Calculated properties

Within DFT (LDA), KIn3Br4 (#65) is found to have a calculated Eg^dir of 1.315 eV.

Within DFT-HSE06, Ca2ZnWO6 (#87) is found to have an enthalpy of formation of -2.47 eV atom⁻¹.

ordered In0.25Ga0.75P0.75Sb0.25 (#156) (-1.6% biaxial strain in the (11-20) plane) was studied in PET-OMat-S (machine-learned potential), where its volume equals 23.9 Å³/atom.

Ag3Zn5 (#65) was studied in DFT-HSE06, where its calculated E_gap equals 0.00 eV.

Ga4NPAs2 (P-42m) was studied in DFT (LDA), where its calculated E_gap equals 0.00 eV.

Within DFT-PBEsol, K2LaAgI6 (#164) is found to have a lowest optical-branch frequency at the BZ center (negative for an imaginary mode) of -30.93 cm⁻¹, a ⟨ε∞⟩ of 4.071, a directionally averaged long-wavelength refractive index of 2.018 and a birefringence (ne − no) of 0.044.

Within HSE03, MgRuCuSn (#216) is found to have a lowest optical-branch frequency at the BZ center (negative for an imaginary mode) of 116.4 cm⁻¹.

Within HSE06+D3, LuScTe2BrCl (#25) (+3% biaxial strain in the (001) plane, other dimensions held) is found to have an average distance from each atom to its closest neighbor of 2.772 Å, a minimum distance from Lu to its nearest neighbors of 2.772 Å and a longest Lu–X distance (X = first-shell neighbor) of 3.046 Å.

Within DFT-PBEsol, Li2HgSiS3Se (#8) is found to have an enthalpy of formation of -0.84 eV atom⁻¹.

Within DFT (LDA), PNO (Cc) (+1% biaxial strain in the (001) plane) is found to have an energy relative to the unstrained structure of 0.501 meV per atom and an average of the two in-plane principal stresses (tension taken as positive) of 0.675 GPa.

ordered In0.25Ga0.75Te0.5Se0.5 (#160) (+0.5% biaxial strain in the (0001) plane) was studied in rVV10, where its energy relative to the unstrained structure equals 0.342 meV per atom and its average of the two in-plane principal stresses (tension taken as positive) equals 0.367 GPa.

MnP-type PdSi (-2.4% biaxial strain in the (100) plane) was studied in r2SCAN-L, where its calculated E_gap equals 0.00 eV. As measured, unstrained PdSi (B31, Pnma) has a band gap of 0 eV (a metal, no gap).

YScAg (#107) was studied in DFT-HSE06, where its volume equals 25.0 Å³/atom.

Within MACE-MPA-0+D3(BJ) (machine-learned potential), SiSeS (#4) is found to have a volume of 24.9 Å³/atom.

CuAu-ordered GaAlAs2 (P-4m2) (at 4 GPa) was studied in PET-MAD-S 1.6 (machine-learned potential), where its volume equals 21.7 Å³/atom.

La2SeO5 (#39) was studied in HSE06+D3(BJ), where its enthalpy of formation equals -2.68 eV atom⁻¹.

Within DFT-PBEsol, ordered Cd0.125Hg0.5Zn0.375Te (#160) (remark: without LO-TO splitting) is found to have a highest optical phonon frequency at Γ of 184 cm⁻¹.

ScAgCuIn (#216) (+2% biaxial strain in the (001) plane, other dimensions held) was studied in HISS, where its calculated E_gap equals 0.00 eV.

Within DFT-PBEsol, SrAg2Zn (R3m) is found to have an elastic-constant Debye temperature TD of 186.7 K.

Within DFT-PBEsol, anatase HfO2 (I41/amd) (remark: doubtful: two programs disagree under PBEsol) is found to have a mean phonon thermal conductivity κph at a temperature of 300 K of 16.79 W/m·K, a κL (⊥ c, 300 K) of 21.11 W/m·K, a phonon thermal conductivity along the c-axis at 300 K of 8.132 W/m·K and a Tr(κL)/3 at 300 K with zero isotopic mass variance of 16.85 W/m·K. As measured, HfO2 (monoclinic, P21/c) has a thermal conductivity of 1.14 W/(m K) and a thermal conductivity of 1.67 W/(m K) (311 K). As measured, HfO2 (phase not stated) has a thermal conductivity of 1.67 W/(m K) (311 K).

Within PBEsol+D4, ordered KLi2P0.5Sb0.5 (#25) is found to have a volume of 23.6 Å³/atom.

Within PET-OMat-S (machine-learned potential), Ca2RhCuGa (Imm2) (at 2 GPa) is found to have a lowest optical-branch frequency at the BZ center (negative for an imaginary mode) of 99.05 cm⁻¹.

Within GFN1-xTB (tight binding), Ga2AlInP4 (Cm) is found to have a volume of 23.6 Å³/atom.

Within DFT-PBEsol, HfCuSi2 (P4/nmm) (+2.4% biaxial strain in the (001) plane, other dimensions held) is found to have a lowest optical-branch frequency at the BZ center (negative for an imaginary mode) of 100.7 cm⁻¹.

Mg3BN3 (#123) (+1.2% uniaxial strain along [001]) was studied in DFT-r2SCAN, where its volume equals 10.7 Å³/atom. Measurements on unstrained Mg3BN3 (P63/mmc) find a volume of 12.46 Å³/atom (diffraction).

Within DFT-r2SCAN, Mn2FeB2 (Cmmm) is found to have an enthalpy of formation of -0.32 eV atom⁻¹.

ScCuMnGe2 (#119) was studied in DFT-HSE06 (remark: doubtful), where its arithmetic mean of the Voigt and Reuss shear moduli equals 42.41 GPa, its Hill-averaged Young's modulus equals 110.6 GPa, its stiffness matrix element C11 equals 150.9 GPa, its stiffness matrix element C12 equals 59.58 GPa, its stiffness matrix element C13 equals 64.10 GPa and its stiffness matrix element C33 equals 173.2 GPa.

Cu2PbTe3 (#8) was studied in MS2, where its calculated E_gap equals 0.00 eV.

CuF3 (#12) (-0.8% biaxial strain in the (001) plane) was studied in r2SCAN+D3(BJ), where its a equals 4.957 Å, its b equals 8.574 Å, its lattice constant c equals 4.759 Å, its calculated density equals 4.212 g/cc, its average distance from each atom to its closest neighbor equals 1.892 Å and its minimum distance from Cu to its nearest neighbors equals 1.891 Å.

Ti2WAl5 (#47) was studied in MS-PBEl, where its enthalpy of formation equals -0.30 eV atom⁻¹.

Within PET-OMAD-S (machine-learned potential), In2Al2N3As (Pmm2) is found to have a volume of 15.3 Å³/atom.

spinel MgAl2Se4 was studied in DFT-r2SCAN (remark: without LO-TO splitting), where its highest optical phonon frequency at Γ equals 371 cm⁻¹.